Computed values

DFT-r2SCAN predicts that Sc3Ge7 (space group Cmmm, orthorhombic) has a density of 5.89 g/cm³, an energy above competing phases of 82 meV/atom, a cohesive energy of 4.37 eV/atom and a states at Fermi level of 0.32 per eV per atom.
DFT-HSE06 predicts that ordered Ge0.75Si0.25Te (space group R3m, rhombohedral) has a calculated band gap of 0.43 eV.
r²SCAN+rVV10 predicts that the (103) surface of NaSn2Se3 (space group Immm) has a work function of 4.58 eV.
DFT-r2SCAN gives the (10-12) surface of HfMoN2 (space group P63/mmc) a surface energy of 0.58 J/m2.
HSE06+D3 gives Mg7In8SnSe16S4 (space group P3m1) a calculated band gap of 0.31 eV.
DFT-r2SCAN predicts that NaSrCaSi4O10F (space group P-1, triclinic) has a bulk modulus of 71 GPa.
r²SCAN+rVV10 gives RbCuZrSe3 (space group Cmcm) a volume of 25.0 Å³/atom.
DFT-r2SCAN gives Na4AlSnSi2O8(PO4) (space group Cc, monoclinic) (NM calculation) a density of 3.51 g/cm³ and a cohesive energy of 5.32 eV/atom.
DFT-r2SCAN gives body-centered cubic Nb a density of 8.57 g/cm³, an energy above competing phases of 0 meV/atom, a cohesive energy of 6.43 eV/atom and a states at Fermi level of 1.42 per eV per atom. Experimentally, it has a density of 8.57 g/cm³ (cubic, 298 K) and a cohesive energy of 7.57 eV per atom.
DFT-r2SCAN predicts that a (21-30) slab of Zr6NiBi2 (space group P-62m, hexagonal) (NM calculation) has a surface energy of 1.47 J/m2.
DFT-r2SCAN gives a (10-1) slab of Nb2VC3 (space group C2/m, monoclinic) (slab: large) an adsorption energy of F by r2SCAN of -1.302 eV.
DFT-HSE06 gives Li4UO5 (space group I4/m, tetragonal) a calculated band gap of 4.04 eV.
DFT-r2SCAN gives Ba2PbB6O12 (space group R-3) a bulk modulus of 50 GPa.
DFT-HSE06 gives K2NaAlP2 (space group Ibam, orthorhombic) a calculated band gap of 2.33 eV.
DFT-PBEsol predicts that Ba9Ca17PdO27 (space group P3m1, trigonal) has a bulk modulus of 98 GPa.
DFT-r2SCAN gives NiV9O15 (space group P-1) a shear modulus of 77 GPa and a Young's modulus of 209 GPa.
DFT-r2SCAN predicts that HfSi2O6 (space group C2/c) has a bulk modulus of 90 GPa.
r²SCAN+rVV10 predicts that NaHoTe2 (space group R-3m, rhombohedral) has a volume of 30.8 Å³/atom.
r²SCAN+rVV10 gives BaZn2P2 (space group Pnma, orthorhombic) a volume of 20.9 Å³/atom. As measured, BaZn2P2 (I4/mmm) has a volume of 21.37 Å³/atom (diffraction).
DFT-r2SCAN predicts that a (100) slab of La2Ni2In (space group Pbam, orthorhombic) (NM calculation) has a work function of 2.81 eV.
RPBE gives the (11-20) surface of PdAl (space group R-3) an adsorption energy of H by RPBE of -0.037 eV, an adsorption energy of CO by RPBE of -0.83 eV and an adsorption energy of H less that of CO by RPBE of 0.79 eV.
DFT-r2SCAN gives a (210) slab of CoNiSi (space group Pnma, orthorhombic) an adsorption energy of H by r2SCAN of -0.65 eV, an adsorption energy of CO by r2SCAN of -1.804 eV and an adsorption energy of H less that of CO by r2SCAN of 1.15 eV.
RPBE gives a (11-3) slab of Mg7In2 (space group C2/m, monoclinic) (remark: on (11−3), next to Mg) an energy of H2O's fragments side by side in RPBE of -1.17 eV.
r²SCAN+U gives a (01-1) slab of Ba8Ca7HgMo8F56 (space group P1, triclinic) (remark: may be polar) a surface energy of 0.49 J/m2.